Computed values

- PbZnSSe [#156], uniaxial strain ε = +1.5% along [1-100]: r2SCAN+D3(BJ) calculated smallest direct gap 0.459 eV
- BaSrW2O8 [I-4], +2.25% biaxial strain in the (001) plane, other dimensions held: DFT-HSE06 calculated smallest direct gap 5.924 eV
- Li3AuO3 [#136], constrained to the Li3CuO3 lattice: DFT-HSE06 calculated smallest direct gap 3.761 eV
- SnSSe, isolated sheet, uniaxial strain εxx = -1.2%, x ∥ shortest lattice vector: HSE06@PBE calculated smallest direct gap 2.154 eV
- ordered Ge0.2Si0.8C [#156], constrained to the SnSi4C5 lattice: DFT-r2SCAN calculated smallest direct gap 3.264 eV
- MgCd2S2Se [P3m1]: HSE06@PBE calculated smallest direct gap 1.907 eV
- Sr3MgPtO6 [R-3c], -2.4% uniaxial strain along [1-100]: HSE06@PBE calculated smallest direct gap 4.277 eV
- ordered Ge0.5Si0.5O2 [#65], applied [001]–[010] shear of +3%: HSE06@PBE calculated smallest direct gap 4.614 eV
- Sn3GeSi2N8 [#5], uniaxial strain ε = +1.6% along [010]: HSE06@PBE calculated smallest direct gap 2.233 eV
- PbSnO2 [#99]: DFT-PBEsol calculated smallest direct gap 1.767 eV
- SnSiGe2O8 [#2]: HSE06@PBE calculated smallest direct gap 3.251 eV
- NaInClBr [#99]: GW (G₀W₀@PBE) calculated smallest direct gap 3.796 eV
- ordered Sn0.75Ge0.25O2 [#121], biaxially strained by +2.4% in the (001) plane: HSE03 calculated smallest direct gap 2.147 eV
- demicheleite-(Br) (BiSBr), -4.5% (100) biaxial strain, out-of-plane dimension fixed: HSE06@PBE calculated smallest direct gap 2.663 eV [experimental value: BiSBr (Pnma): smallest direct gap 2.03 eV (film, photothermal deflection spectroscopy)]
- SrZnAsI [Pmm2]: HSE06@PBE calculated smallest direct gap 2.163 eV
- KScSn2O6 [Pmm2]: DFT-PBEsol calculated smallest direct gap 1.591 eV